Simulation summary

PBE gives orthorhombic Ga2AlAs3 [Imm2] a shear modulus (VRH average) of 40.47 GPa and a VRH Young's modulus of 100.0 GPa.
r2SCAN predicts that tetragonal InAlP2 [P-4m2] has a lowest Γ-point phonon frequency excluding acoustic modes (imaginary reported as negative) of 107.5 cm^-1.
PET-OMat-S (machine-learned potential) predicts that cubic IrAs3 [Im-3] has a volume per atom of 19.9 Å^3/atom. When IrAs3 (Im-3) is measured, the volume is 18.97 Å³/atom (diffraction).
GW (G0W0 from PBE) gives MgGeN2 [P3m1] (+2.25% shear strain between [1-100] and [0001]) a computed direct band gap of 1.267 eV. Measurements on MgGeN2 (Pna21) find a band gap of 4.28 eV (film, optical transmittance).
LDA predicts that an isolated sheet of WTe2 has a mean in-plane stiffness (2D Young's modulus) of 99.49 N/m.
PBEsol gives orthorhombic LuTaO4 [Cmmm] (remark: without LO-TO splitting) a highest optical phonon frequency at Γ of 808 cm^-1.
PET-MAD-S 1.6 (machine-learned potential) predicts that hexagonal MgScPtSi [P63mc] (uniaxial [1-100] strain of -4.5%) has a total energy per atom referenced to zero strain of 18.68 meV per atom and a uniaxial stress (+ tensile, − compressive) of -7.881 GPa.
MACE-MPA-0 (machine-learned potential) gives bcc V a volume per atom of 13.2 Å^3/atom. Measurements on it find a volume of 13.83 Å³/atom (298 K, diffraction).
MACE-MPA-0 (machine-learned potential) predicts that monoclinic SnGeSi [Cm] (biaxially strained by +1.6% in the (001) plane) has a total energy per atom referenced to zero strain of 3.543 meV per atom and a half-trace of the in-plane stress tensor (compression negative) of 1.343 GPa.
PBEsol gives cubic AgCd [Pm-3m] a density of states within about 0.2 eV of the Fermi energy of 0.264 states/eV per atom and a mean carrier speed at the Fermi energy of 14.36 10⁵ m/s.
PET-OMAD-S (machine-learned potential) gives monoclinic ScTaMo2 [P2/m] (biaxially strained by -1% in the (001) plane) a total energy per atom referenced to zero strain of 2.348 meV per atom and a half-trace of the in-plane stress tensor (compression negative) of -2.331 GPa.
AM05 gives perovskite HgTiO3 [R-3c] a reciprocal of the direction-averaged inverse hole effective mass of 3.551 m₀.
PBE gives monoclinic HfZrO4 [Pc] (uniaxial [100] strain of -0.5%) a total energy per atom referenced to zero strain of 0.213 meV per atom and a uniaxial stress (+ tensile, − compressive) of -1.115 GPa.
PBEsol+D3(BJ) gives rhombohedral Mg2SnSiO6 [R3] (biaxially strained by +3% in the (0001) plane) a computed direct band gap of 3.149 eV.
MACE-MPA-0+D3(BJ) (machine-learned potential) predicts that InTe [R3m] (remark: without LO-TO splitting) has a highest optical phonon frequency at Γ of 196 cm^-1.
PBEsol gives monoclinic Ni3Ag3Sn2 [Pm] (biaxially strained by +3% in the (001) plane) a density of states within about 0.2 eV of the Fermi energy of 0.532 states/eV per atom, a total energy per atom referenced to zero strain of 16.09 meV per atom and a half-trace of the in-plane stress tensor (compression negative) of 5.336 GPa.
WC gives cubic Cu2AgSn [Fm-3m] a volume per atom of 15.4 Å^3/atom.
SevenNet-l3i5+D3(BJ) (machine-learned potential) gives trigonal Te (+1.5% (0001) biaxial strain, out-of-plane dimension fixed) a lowest Γ-point phonon frequency excluding acoustic modes (imaginary reported as negative) of 60.97 cm^-1.
r2SCAN+D3(BJ) gives AlB3N4 [Imm2] a largest Al–ligand distance in the first coordination shell of 1.690 Å.
PBEsol predicts that simple cubic Sb (at 1 GPa) has a mean carrier speed at the Fermi energy of 15.99 10⁵ m/s.
PBEsol predicts that beta-FeB (+1.6% (001) biaxial strain, out-of-plane dimension fixed) has a total magnetic moment per atom of 0.58 μ_B/atom. Measurements on unstrained FeB (FeB type, Pnma) find a saturation moment per atom of 0.56 μB (bulk magnetic measurements).
rev-vdW-DF2 predicts that trigonal V2Mo2Se3Te5 [P3m1] has a ΔHf of -0.41 eV/atom.
CHGNet 0.3.0 (machine-learned potential) gives orthorhombic HfTi3O8 [C222] (+3% (100) biaxial strain, out-of-plane dimension fixed) a total energy per atom referenced to zero strain of 24.65 meV per atom and a half-trace of the in-plane stress tensor (compression negative) of 10.08 GPa.
MACE-MPA-0 (machine-learned potential) predicts that tetragonal La2NiAl8 [P4/mmm] has a bulk modulus K of 68 GPa.
PBE+U gives rhombohedral Mn3SeO6 [R-3] a total magnetic moment per atom of 1.30 μ_B/atom.
PBEsol gives monoclinic Ti3GeO8 [Cm] (+3% (100) biaxial strain, out-of-plane dimension fixed) a computed direct band gap of 2.456 eV.
optB88-vdW predicts that hexagonal MoVS2Se2 [P-6m2] (remark: doubtful: it includes the strain energy of another functional's geometry) has a ΔHf of -0.87 eV/atom.
LDA gives rhombohedral BiScO3 [R3c] a volume per atom of 13.2 Å^3/atom. In experiments on BiScO3 (C2), the volume is 13.73 Å³/atom (diffraction).
PBEsol predicts that Cd2GaTaP4 [Pmm2] has a bulk modulus K of 72 GPa.
SCAN gives monoclinic TaVO5 [P21/m] (under +2.25% shear between [100] and [010]) a reciprocal of the direction-averaged inverse hole effective mass of 2.575 m₀.
rSCAN gives tetragonal PbAlS2F [P4/mmm] (under +6.75% shear between [001] and [100]) a total energy per atom referenced to zero strain of 14.05 meV per atom and a shearing stress (τ) of 3.829 GPa.
PBEsol gives trigonal B2NP [P3m1] a computed direct band gap of 0.881 eV.